Crystal  Space group  Case  Theory  Remark  Result  observed
MoSe6Te2W3  #156  ε_biax = +1.5% in the (0001) plane, all other strains zero  DFT (LDA)  -  hole effective mass (harmonic mean over directions) 0.794 m_e  -
γ-lithium orthophosphate  -  ε_biax = -3% in the (001) plane, all other strains zero  MACE-MPA-0 (machine-learned potential)  -  strain energy 11.13 meV per atom; ⟨σ_∥⟩ (tension positive) -6.237 GPa  -
Ga5In3N8  #6  +1% biaxial strain parallel to (001)  PW91  -  strain energy 2.282 meV per atom; ⟨σ_∥⟩ (tension positive) 2.661 GPa  -
CdSSeZn  #156  -1% biaxial strain parallel to (0001)  mBJ  -  calculated energy gap 1.98 eV  Cd0.5Zn0.5S0.5Se0.5 (wurtzite, P63mc): band gap 2.45 eV (film, 300 K, optical transmission)
Ba3O9Ti2Zr  #123  +3% [100]/[001] shear strain  DFT-PBEsol  doubtful  hole effective mass (harmonic mean over directions) 1.253 m_e  -
cubic spinel AgIn5S8  #216  ε_biax = +2% in the (001) plane, all other strains zero  PW91  doubtful  electronic DOS in a window of about ±0.4 eV centered on the Fermi energy 0.062 states/eV per atom  -
HfN4Si2  #9  -  PBE0@PBE  -  calculated energy gap 3.79 eV  -
Al6NbTi  #12  ε_biax = +2% in the (100) plane, all other strains zero  DFT (LDA)  -  electronic DOS in a window of about ±0.2 eV centered on the Fermi energy 0.352 states/eV per atom; strain energy 11.89 meV per atom; ⟨σ_∥⟩ (tension positive) 6.074 GPa  -